Simulation summary

Formula & Symmetry & Case & Theory & Remark & Theoretical band-gap energy [eV] & expt. \\
\hline
vacancy-ordered double perovskite cesium hexachlorotellurate(111) surface & - & film thickness 18.1 Å & GGA-PBEsol & - & 2.6 & bulk Cs2TeCl6 (Fm-3m): optical gap = 2.51 eV (powder, optical absorption edge) \\
α-tin monoselenide & Pnma, no. 62 & - & HSE06@PBE & - & 1.0 & band gap = 0.9 eV (Pnma, indirect) \\
HfZrN2Cl2 & R3m & sheet, 1 layer & DFT-LDA & - & 2.1 & - \\
3R-molybdenum diselenide & - & nanosheet, 2-layer-thick film & DFT-LDA & - & 1.1 & MoSe2 (3-layer polytype, R3m): optical gap = 1.51 eV (nanostructure, 2 layers, photoluminescence) \\
theta-aluminum oxide(100) surface & - & film thickness 11.6 Å & HSE06@PBE & - & 6.1 & bulk Al2O3 (θ, C2/m): band gap = 7.4 eV \\
monoclinic Na2S3Zn2 & P21/c, no. 14 & - & SCAN & - & 2.7 & Na2S3Zn2 (C2/c): band gap = 3.6 eV (powder, diffuse reflectance) \\
monoclinic La3LuO6(010) surface & Cm, no. 8 & film thickness 3.8 Å & HSE & - & 3.9 & - \\
LuSc2N3 & P-3m1 & (10-10) surface, 5.6 Å film & GGA-PBEsol & - & 0.0 & - \\
6H-zinc sulphide(10-10) surface & - & film thickness 11.1 Å & HSE06@PBE & - & 2.0 & bulk ZnS (6H, P63mc): band gap = 3.84 eV \\
TiGeO4 & Cmmm & - & r2SCAN+rVV10 & - & 1.7 & - \\
tetragonal CMo2NTa2(100) surface & I-4m2, no. 119 & film thickness 6.5 Å & GGA-PBEsol & - & 0.0 & - \\
trigonal BInPSb(11-20) surface & P3m1, no. 156 & film thickness 5.9 Å & HSE06@PBE & - & 0.8 & - \\
monoclinic BaClSb(010) surface & Cc, no. 9 & film thickness 5.3 Å & GGA-PBEsol & doubtful: the gap is so narrow that the bands may be crossed or inverted & 0.0 & - \\
MnZnSe2 & P3m1 & (11-20) surface, 8.1 Å film & GGA-PBE & - & 0.5 & - \\
orthorhombic AlAs2In2P(010) surface & Imm2, no. 44 & film thickness 18.7 Å & HSE06@PBE & - & 1.5 & - \\
tetragonal CdMoO6Te & P-421m, no. 113 & - & PBE+D3(BJ) & - & 3.1 & band gap = 3.59 eV (tetragonal) \\
cubic magnesia(001) surface & Fm-3m, no. 225 & film thickness 8.5 Å & GGA-PBE & - & 3.5 & bulk MgO (Fm-3m): band gap = 7.8 eV (direct) \\
Li3Al2 & R-3m & (0001) surface, 18.8 Å film & DFT-LDA & - & 0.0 & - \\
InTi3 & - & (0001)-oriented slab, ca. 7 Å thick, outermost indium exchanged for hafnium & GGA-PBE & - & 0.0 & - \\
orthorhombic tantala(110) surface & Cmmm, no. 65 & film thickness 11.1 Å & GGA-PBEsol & - & 2.3 & bulk Ta2O5 (phase not stated): band gap = 3.9 eV \\
orthorhombic CCo2Se(100) surface & Pmn21, no. 31 & film thickness 8.3 Å & PW91 & - & 0.0 & - \\
GeRu2Si & - & (100)-oriented slab, ca. 10 Å thick, outermost germanium exchanged for palladium & HSEsol & - & 0.0 & - \\
monoclinic Al8As2P3Sb3 & Pm, no. 6 & - & r²SCAN & - & 1.0 & - \\
Ge2MoSi2W & - & (100)-oriented slab, ~8 Å thick, indexed on the ordered crystal's axes & GGA-PBE & - & 0.0 & - \\
cubic La3LuN4 & Pm-3m, no. 221 & - & DFT-LDA & - & 0.0 & - \\
trigonal Co2Ni(0001) surface & P-3m1, no. 164 & film thickness 18.0 Å & vdW-DF2 & - & 0.0 & - \\
Cd3SeTe2 & Imm2 & - & HSE06@PBE & - & 1.3 & - \\
tetragonal Hf2N2O(101) surface & I4/mmm, no. 139 & film thickness 7.4 Å & HSE06@PBE & - & 3.9 & - \\
trigonal Cd2STe(11-20) surface & P3m1, no. 156 & film thickness 4.3 Å & r²SCAN & - & 2.7 & - \\
ε-gallium(II) telluride & P-6m2, no. 187 & - & HSE06@PBE & - & 0.7 & GaTe (layered, C2/m): band gap = 1.8 eV (0 K) \\
B1 lead(II) selenide(001) surface & - & film thickness 18.3 Å & WC & - & 0.7 & bulk PbSe (halite, Fm-3m): band gap = 0.27 eV \\
rhombohedral Sb2Se2Te & R3m, no. 160 & nanosheet, layer number N = 1 & HSE06@PBE & - & 1.1 & - \\